We ran r2SCAN+D3(BJ) on orthorhombic CH3Cl3Sn [#62] (at 4 gigapascals) and found that its volume is 15 Å³/atom. In experiments on CH3Cl3Sn (Pnma) at ambient pressure, the volume is 20.38 Å³/atom (293 K, diffraction).
When SmTi2AlN [P4/mmm] is calculated with DFT-PBEsol, the formation energy is -0.8 eV/atom.
When cubic Fr2AgCl6 [#225] (at 3 gigapascals) is calculated with DFT-PBEsol, the density of states within about 0.2 eV of the Fermi level is 0.329 states/eV per atom.
When monoclinic NaSbS2 [#12] (+3% isotropic strain within the (001) plane) is calculated with DFT-r2SCAN, the mean in-plane stress, positive in tension is 2.203 GPa.
When orthorhombic LaRh2P [#65] is calculated with MS0, the formation energy is -1.0 eV/atom.
We ran LAK on orthorhombic BaRuN3 [#26] and found that its density of states within about 0.2 eV of the Fermi level is 0.214 states/eV per atom.
When tetragonal Ag2AuAl [#123] is calculated with PET-OMAD-S (machine-learned potential) (remark: without LO-TO splitting), the highest zone-center phonon is 249 cm-1.
When rhombohedral perovskite KNbO3 (-1.5% isotropic strain within the (11-20) plane) is calculated with DFT-HSE06 (remark: doubtful), the hole mass (harmonic mean over directions) is 1.467 m_e.
When rhombohedral In4AlNSb4 [#160] is calculated with DFT-r2SCAN, the density is 5.433 g/cm³, the mean distance to the nearest neighbour is 2.612 Å, the lattice constant a is 4.387 Å, the lattice constant c is 54.30 Å and the mean distance from the N site to its 4 nearest neighbours is 2.455 Å.
When tetragonal CsAgF4 [#123] is calculated with DFT-r2SCAN, the volume is 19 Å³/atom.
When monoclinic As4Se2S3 [#15] (uniaxially strained by -3.6% along [100]) is calculated with HSE06+D3(BJ), the electron effective mass is 0.53 m_e.
We ran DFT-PBEsol on MoCu3RuNi3 [Cm] and found that its volume is 12 Å³/atom.